MnPd (Pm-3m): theory against experiment

Lattice constant a: measured: 3.15 Å (diffraction); 3.16 Å (β, CsCl type, approximate) | calculated: DFT (LDA) 3.002 Å
Volume: measured: 15.63 Å³/atom (diffraction) | calculated: DFT (LDA) 13.53 Å³/atom; SevenNet-l3i5 (machine-learned potential) 15.3 Å³/atom